First-principles data

Ba3 O6 V1 (Cmc21); r2SCAN meta-GGA; formation energy per atom -2.81 eV atom⁻¹
Ba1 Nb2 O11 P2 (R-3c); r2SCAN meta-GGA; formation energy per atom -2.87 eV atom⁻¹
SrAu2GeSe2S2 (C2); r²SCAN+rVV10; formation energy per atom -0.75 eV atom⁻¹
Ga2 Mg1 Se1 Te3 (P1); r²SCAN+rVV10; formation energy per atom -0.65 eV atom⁻¹
CaV2O6 (C2/c); r2SCAN meta-GGA; formation energy per atom -2.81 eV atom⁻¹ [expt.: CaV2O6 (C2/m): formation enthalpy -2329 kJ/mol (298 K, Kubaschewski's thermochemical tables)]
barium carbonate (R3m); r2SCAN meta-GGA; formation energy per atom -2.43 eV atom⁻¹ [expt.: BaCO3 (Pnma): formation enthalpy -1218.8 kJ/mol, or -2.5264 eV/atom (298 K)]
Li3Ba2NbN4 (C2/c); r2SCAN meta-GGA; formation energy per atom -0.99 eV atom⁻¹
B1 cadmium sulfide; r2SCAN meta-GGA; formation energy per atom -0.73 eV atom⁻¹ [expt.: CdS (P63mc): formation enthalpy -144 kJ/mol (298 K)]